Simulation summary

crystal  symmetry  system  functional  remark  result  experiment
Cd5Se4S  Imm2  -  r²SCAN  -  ε∞ (r2SCAN) 6.31  -
BaCr2O4  Pmmn  neutral Cr vacancy  r²SCAN  -  total magnetic moment change ΔM upon vacancy formation 4 μ_B  -
Cu2NiTeO6(1 1 0) slab  Ibca  -  r2SCAN+U  -  surface energy per unit area 1.10 J/m²  -
La2Ni3  Cmce  -  r2SCAN+rVV10  -  atomic volume 18.6 A^3/atom  volume 19.68 Å³/atom (diffraction)
Na2Pb(BO3)2(0001) slab  R-3  -  the study of adsorption in HSE06 (starting from r2SCAN's structures)  -  OH adsorption energy (HSE06) 2.47 eV  -
P2Te2O9(0 1 0) slab  Cc  -  HSE06, as a correction to r2SCAN+rVV10  a learned potential puts a cut that couldn't be used 0.10 J/m² lower  HSE06 ionization potential 9.01 eV; EA (HSE06, most stable surface) 3.81 eV  -
CePd2Ga3  P6/mmm  -  r²SCAN  the magnetic order is undecided  largest atomic magnetic moment 0.91 μ_B; abs((N_↑ − N_↓)/(N_↑ + N_↓)) at EF 31 %  -
Na3Au3Bi2  R-3m  -  r2SCAN+rVV10  -  B0 35 GPa  -
Sr4V4O11  C2/c  -  HSE06  -  E_f -2.85 eV/atom  -
fingerite (Cu11V6O26)  -  -  r2SCAN+U  -  shear modulus of elasticity 43 GPa; Young's modulus of elasticity 110 GPa  -
ScTaN2  R-3m  -  r²SCAN  -  atomic volume 10.8 A^3/atom  -
YNi47Cu16  I4/mmm  -  r²SCAN  -  shear modulus of elasticity 80 GPa; Young's modulus of elasticity 211 GPa  -